DFT results

When Be2 S3 Zn1 (Cc) is calculated with optB86b-vdW, the absorption edge at α = 10 μm⁻¹ is 4.430 eV, the spectral reflectance at 589 nm is 19.07 %, the optical constant n at 589 nm is 2.551, the optical constant k at λ = 589 nm is 0.000, the optical constant n at 193 nm is 3.248 and the optical constant k at λ = 193 nm is 2.285.
We ran MACE-MPA-0 (machine-learned potential) on FeIr4In3 (P4/mmm) (-2.4% biaxial strain in the (001) plane) and found that its strain energy per atom is 5.212 meV per atom and its average in-plane stress (tensile positive) is -2.510 GPa.
We ran r2SCAN meta-GGA on Ag2SnTe3 (Cmc21) and found that its E_f is -0.16 eV/atom.
When W2Mo2S5Te3 (P3m1) is calculated with DFT-LDA (remark: doubtful: it includes the strain energy of another functional's geometry), the E_f is -0.69 eV/atom.
We ran DFT (PBEsol) on ZrTi2Si3 (I4/mmm) (on the lattice of ZrPd2Si3) and found that its density of states within about 0.4 eV of the Fermi energy is 0.695 states/eV per atom.
When Au1 Mg1 Sb1 (F-43m) (+2% biaxial strain in the (001) plane) is calculated with DFT-LDA, the V/N is 22.0 Å^3/atom.
When Cu4 Nb3 Ru5 (Pmmm) is calculated with DFT (PBEsol), the lowest ω_opt(Γ) (< 0 if imaginary) is 95.81 cm^-1.
We ran DFT (PBEsol) on Pb3 Pt2 (P-3m1) and found that its density of states within about 0.2 eV of the Fermi energy is 0.438 states/eV per atom, its modulus of rigidity (Hill average) is 16.69 GPa, its E_Hill is 46.90 GPa, its elastic constant C11 is 105.8 GPa, its elastic constant C12 is 77.79 GPa and its elastic constant C13 is 72.01 GPa.
We ran r2SCAN meta-GGA on Cr2 Ge1 N1 (P63/mmc) and found that its ρ_calc is 6.681 g/cm^3, its average nearest-neighbor distance is 2.191 Å, its lattice parameter along the a axis is 2.968 Å, its c lattice constant is 12.42 Å and its mean Cr-site bond distance (CN = 3) is 2.047 Å.
We ran r2SCAN+D3(BJ) on C4H15B11Br6Sn (P-1) and found that its V/N is 13.5 Å^3/atom.
When CS2 (Pa-3) (at 1.5 GPa) is calculated with r2SCAN+D3(BJ), the ρ_calc is 1.828 g/cm^3, the average nearest-neighbor distance is 1.549 Å and the minimum nearest-neighbour distance for C is 1.549 Å. In the lab, CS2 (Cmce) at ambient pressure shows a density of 1.554 g/cm³.
We ran r2SCAN-L on TiRu7 (Fm-3m) and found that its density of states within about 0.2 eV of the Fermi energy is 1.121 states/eV per atom.
We ran r2SCAN meta-GGA on V5Mn4Cu (P4/mmm) (at 3 GPa) and found that its volume strain ε_V is -1.195 %.
When Zr4TiIn5 (P4/mmm) is calculated with DFT (PBEsol), the E_f is -0.35 eV/atom.
We ran r2SCAN meta-GGA on Hf2 Nb1 Sb1 (Ama2) and found that its density of states within about 0.2 eV of the Fermi energy is 1.075 states/eV per atom.
When CN (Pnnm) is calculated with HSE06 hybrid DFT, the lattice parameter along the a axis is 3.912 Å, the b is 5.262 Å, the c lattice constant is 2.357 Å, the ρ_calc is 3.562 g/cm^3, the average nearest-neighbor distance is 1.423 Å and the minimum first-shell coordination distance d_min of N is 1.423 Å. In experiments on it, a = 3.935 Å (single crystal, synchrotron single-crystal XRD, on the paper's own axes).